Computed values

Eu2TeCl2 in P-3m1 was studied in DFT-PBE, where its computed least direct gap equals 0.56 eV. Within hybrid DFT (HSE06), CuGaSe4Si in I-4 is found to have a computed least direct gap of 2.61 eV. Within hybrid DFT (HSE06), Be4KN4Y in P4/nbm is found to have a computed least direct gap of 3.47 eV. Within r2SCANh, O8Ti3Zn2 in P4332 is found to have a computed least direct gap of 4.11 eV, a density of 4.58 g/cm³ and an energy above competing phases of -12 meV/atom. In experiments on it, the density is 4.52 g/cm³ (ordered spinel, X-ray density). Within HSEsol, vacancy-ordered double perovskite Br6Cs2Hf in Fm-3m is found to have a computed least direct gap of 4.41 eV, a density of 4.77 g/cm³ and an energy above competing phases of -99 meV/atom. Within hybrid DFT (HSE06), ilmenite-type BiNaO3 is found to have a computed least direct gap of 2.78 eV. Within hybrid DFT (HSE06), CaBr2 in I41/amd is found to have a computed least direct gap of 6.16 eV. Hg2SnF6 in R-3 was studied in hybrid DFT (HSE06), where its computed least direct gap equals 4.00 eV. FeTe in Cmme was studied in r2SCAN+U+rVV10, where its computed least direct gap equals 0.59 eV. Within HSEsol, GaLi4NaS4 in I-4 is found to have a computed least direct gap of 3.86 eV and a density of 2.25 g/cm³. vacancy-ordered double perovskite Cs2TcCl6 in Fm-3m was studied in hybrid DFT (HSE06), where its computed least direct gap equals 3.35 eV. Within hybrid DFT (HSE06), PdSeS in P21/c is found to have a computed least direct gap of 1.26 eV. As measured, PdSeS (alloy, Pbca) has a band gap of 0.65 eV.